Crystal  Space group  Functional  Volume [Å³ per atom]  measured
Ti3Pt4Si4  Immm  SCAN+rVV10  14.7  -
MgPd2Sb  Fm-3m  PET-MAD-S 1.6 (machine-learned potential)  17.2  -
SrCaPt6Ga4  P6/mmm  HSE12+SOC  18.0  -
HfZrPt12Ag2  I4/mmm  PBEsol  15.6  -
Ag4In  R-3m  r²SCAN  18.6  -
alpha-Sr2CrO4  I4/mmm  r²SCAN  12.9  Sr2CrO4 (Pna21): volume = 14.80 Å³/atom (diffraction)
diarsenic trioxide  P21  r2SCAN+D3(BJ)  16.1  As2O3 (P21/c): volume = 16.34 Å³/atom (298 K, diffraction)
BaPdInGa  R3m  PBEsol  26.1  -
LiAlCu6  P4/mmm  SevenNet-l3i5 (machine-learned potential)  12.3  -
ordered Hg0.2Zn0.8Te  I-4m2  Stillinger-Weber (force field)  29.4  -
CaPd3Al2  P6/mmm  SevenNet-0 (machine-learned potential)  18.1  -
Y3Pd2Ga  P4/mmm  SevenNet-l3i5 (machine-learned potential)  22.3  -
MoNi6Zn  P4/mmm  PBEsol  11.2  -
BiIn3Sb2Te9  Cm  rVV10  33.7  -
indium(III) phosphate  I-4  PBEsol  17.4  InPO4 (Cmcm): volume = 11.75 Å³/atom (diffraction)
Ru2PtAl3  Cmmm  r2SCAN+D3(BJ)  13.3  -
Pb4GeTe5  I4  PET-MAD-S 1.6 (machine-learned potential)  33.8  -
C2SiGe5  Pm  GFN1-xTB (tight binding)  17.8  -
ruthenium monophosphide  C2/m  PBEsol  13.4  -
Cu2ZnI4  I-42m  HSE06  32.5  -
Pt5Cu  C2/m  PET-OMat-S (machine-learned potential)  15.0  -
BaRuCoO5  C2/c  PET-OMat-S (machine-learned potential)  14.1  -
Zn4SiGeSe8  I-4  HSE06  23.8  -
Zr2TaS5Te  Cm  r2SCAN+rVV10  23.4  -